Calculated properties

Formula; Space group; System; Functional; Remark; Result; expt.
PdTe2; Pa-3; -; MACE-MPA-0 (machine-learned potential); -; average volume per atom 25.1 A^3/atom; PdTe2 (P-3m1): volume = 23.90 Å³/atom (113 K, diffraction)
Ti3Cu2Al; Pmmn; (010) surface, 16.7 Å film; LDA; -; electron work function 4.01 eV; -
Ti3MoSi2C6 (100); C2, no. 5; film 14.5 angstroms in thickness; PBEsol; -; surface formation energy 1.58 J m⁻²; -
B20 chromium monosilicide (001); -; film 9.1 angstroms in thickness; PBEsol; doubtful; "⟨d_NN⟩ 2.307 angstrom; slab thickness between the outermost nuclei 7.696 angstrom; minimum interatomic distance 2.219 angstrom"; -
Ti2MoSi6 (001); C222, no. 21; film 19.4 angstroms in thickness; PBEsol; -; surface formation energy 2.20 J m⁻²; -
CaPd5; P6/mmm, no. 191; Sr incorporated on the Ca sublattice (Sr(Ca)), substituted fraction x = 1/6; r2SCAN+SOC; doubtful: it includes the strain energy of another functional's geometry; substitution energy E_sub -0.05 eV; -
Ti; Fm-3m; -; revPBE; -; "DOS within ~0.2 eV of E_F 1.772 states/eV per atom; average Fermi velocity 3.246 10⁵ m/s"; -
MgAl2TiO6; P-3m1, no. 164; Cu incorporated on the Mg sublattice (Cu(Mg)), substituted fraction x = 1/4; PBEsol; doubtful: the moment doesn't fit the electron count, so bands are partly filled on this k-mesh; "net μ_spin per cell 1.25 Bohr magnetons; maximum local spin moment 0.774 Bohr magnetons"; -
Ga2AlPAs2; I-4m2, no. 119; -; PET-OMat-S (machine-learned potential); -; "Hill-averaged shear modulus G_H 41.19 GPa; VRH-averaged elastic modulus E 102.4 GPa; C11 129.2 GPa; C12 23.01 GPa; C13 47.09 GPa; C33 105.1 GPa"; -
Zn2PBr; R3m, no. 160; -; PET-OMAD-S (machine-learned potential); doubtful: it includes the strain energy of another functional's geometry; E_form -0.40 eV atom⁻¹; -
Cd4SSe3 (010); Cm, no. 8; film 6.5 angstroms in thickness; HSE06@PBE; -; theoretical direct gap E_g,dir 2.536 eV; -
LiFeAs (lithium iron arsenide); P4/nmm, no. 129; (100) surface, film 3.8 angstroms in thickness; PBE; -; total magnetic moment per atom 0.72 μB per atom; -
Li4SrN2 (110); I41/amd, no. 141; film 4.0 angstroms in thickness; SCAN; -; electron work function 2.92 eV; -
rhombohedral LaOF; R-3m; (11-20) surface, 6.0 Å film; WC; -; theoretical VBM–CBM gap 3.98 eV; -
TiGeSi; F222, no. 22; Ga incorporated on the Si sublattice (Ga(Si)), substituted fraction x = 1/12; r2SCAN; -; substitution energy E_sub 0.22 eV; -
CoP (cobalt monophosphide); Pnma, no. 62; -; PBEsol; -; DOS within ~0.2 eV of E_F 0.496 states/eV per atom; -